DFT results

GW (G₀W₀@PBEsol) run on Bi2STeI2 (Pm), free-standing 2D crystal, 1L finished: computed smallest direct gap = 2.894 eV
LAK run on Ni4Co2PtMnB8 (Cm) (remark: doubtful: it includes the strain energy of another functional's geometry) finished: formation energy = -0.09 eV per atom
r2SCAN run on (110) TiZr4C5 surface (I4/mmm), film 9.2 angstroms in thickness finished: density of states within about 0.2 eV of the Fermi level = 0.132 states/eV per atom
PBEsol run on Al3CuNb2 (R-3m), neutral copper-on-aluminum antisite (Cu_Al), 24 atoms per supercell, pure elements as reference finished: formation energy = 0.77 eV
AM05 run on molybdenum mononitride (MoN) (P31c), magnesium atom occupying a molybdenum lattice site (Mg_Mo) (site 1 of 2), 1 of 24 replaced (remark: doubtful: it includes the strain energy of another functional's geometry) finished: substitution energy = -0.23 eV
HISS run on GaRuSr, thin (101)-oriented layer, around 8 Å in thickness, indices relative to the ordered structure's axes (remark: doubtful: this k-mesh is coarse for a metal) finished: work function = 3.50 eV
PBEsol run on Al3Ga2As2Sb3 (R3m), tin atom occupying an aluminum lattice site (Sn_Al) (next to 3 As and 1 Sb), 1 of 12 replaced finished: substitution energy = 0.92 eV
HSE06 run on Nb3TaSe3S3 (Pm) finished: density of states within about 0.4 eV of the Fermi level = 0.307 states/eV per atom, energy of mixing from Nb4Se3S3 and Ta4Se3S3 in the Pm structure = -7.210 meV/atom
vdW-DF2 run on Pt4Cu3 (R3), Au substituting for Pt (site 1 of 2), 1 in 16 finished: density of states within about 0.4 eV of the Fermi level = 0.755 states/eV per atom
HSE06 run on AuFrSe (Cmcm) finished: lattice constant a = 7.469 Å, lattice constant b = 8.877 Å, lattice constant c = 7.228 Å, density = 6.916 g/cm³, mean distance to the nearest neighbour = 2.863 Å, shortest distance between two atoms = 2.434 Å
BEEF-vdW run on (101) ZnAg4Ca5 surface (P4/mmm), film 7.2 angstroms in thickness finished: work function = 3.36 eV
AM05 run on SnTiBa2O6 (Fm-3m) finished: shear modulus (Hill average) = 101.4 GPa, Young's modulus (Hill average) = 251.1 GPa, Poisson's ratio (Hill average) = 0.239, longitudinal speed of sound in a polycrystal = 6.638 km/s, transverse speed of sound in a polycrystal = 3.889 km/s, elastic Debye temperature = 541.7 K
HISS+SOC run on (010) cotunnite hafnium(IV) oxide surface, film 8.2 angstroms in thickness (remark: doubtful: it includes the strain energy of another functional's geometry) finished: surface energy = 1.53 J/m²
PBEsol run on MoNb11 (Cmmm) finished: volume = 17.3 Å³ per atom
HSE06 run on (110) RuNb4Ta5 surface (P4/mmm), film 9.1 angstroms in thickness finished: computed band gap = 0.00 eV
HSE06 run on (110) Ru5Nb2Ti3 surface (P2/m), film 5.6 angstroms in thickness (remark: doubtful: it includes the strain energy of another functional's geometry) finished: surface energy = 2.86 J/m²
PBEsol run on Rh5Ru7 (P3m1) finished: density of states within about 0.4 eV of the Fermi level = 1.013 states/eV per atom
PBEsol run on D88 Zr5Si3, indium atom occupying a silicon lattice site (In_Si), 1 of 12 replaced finished: density of states within about 0.4 eV of the Fermi level = 0.533 states/eV per atom
r2SCAN run on Mo3TaSe4S2Te2 (Cm) (remark: doubtful: it includes the strain energy of another functional's geometry) finished: energy of mixing from TaMo3Se6Te2 and TaMo3S6Te2 in the Cm structure = -0.733 meV/atom
SCAN run on Zr3O2 (R-3c) finished: density of states within about 0.4 eV of the Fermi level = 0.265 states/eV per atom
LDA run on Ti5Te4 (I4/m), neutral Te vacancy, 27-atom cell, Ti-rich (remark: doubtful: it includes the strain energy of another functional's geometry) finished: formation energy = 2.54 eV
HSE06 run on Al3GaIn3N7 (R3m), neutral interstitial indium (In_i), supercell size: 42 atoms finished: net spin moment of the cell = 1 μB, largest spin moment on one atom = 0.137 μB
PBEsol run on Sc4AuGa3 (P4/mmm), neutral Au-on-Ga antisite (site 1 of 2), 32-atom cell, from the pure elements (remark: doubtful) finished: formation energy = -0.38 eV
HSE06 run on (11-20) Bi2ZnO6 surface (P-31m), film 10.9 angstroms in thickness finished: electron affinity = 6.87 eV
PBEsol run on Bi2FeF8 (C2/m) finished: formation energy = -2.25 eV per atom
MS2 run on (110) chalcopyrite BeGeAs2 surface, film 11.4 angstroms in thickness (remark: doubtful: it includes the strain energy of another functional's geometry) finished: surface energy = 0.97 J/m²
r2SCAN run on Nd2Ni2Al (Immm) finished: net magnetic moment = 1.32 μB per atom
PBEsol run on Zn2HgMg2Te5 (Imm2) finished: transverse speed of sound in a polycrystal = 1.714 km/s, elastic Debye temperature = 181.7 K
r2SCAN run on Pb2SeTe (R3m), arsenic atom occupying a selenium lattice site (As_Se), 1 of 7 replaced finished: computed widest gap near the Fermi level = 0.894 eV, computed gap between filled and empty levels = 0.000 eV [expt.: undoped PbSe0.5Te0.5 (alloy, Fm-3m): band gap 0.3 eV (300 K, optical gap)]
r2SCAN+D3(BJ) run on ZnMo2 (P-3m1) finished: density of states within about 0.2 eV of the Fermi level = 0.345 states/eV per atom, mean Fermi velocity = 6.059 10⁵ m/s
HSEsol run on (100) In2PSb surface (C2), film 10.9 angstroms in thickness (remark: doubtful: the k-mesh, or the interpolation on it, may be too coarse) finished: ionization potential = 5.16 eV
r2SCAN run on (100) Cu4Co3 surface (I4mm), film 3.7 angstroms in thickness finished: surface energy = 2.15 J/m²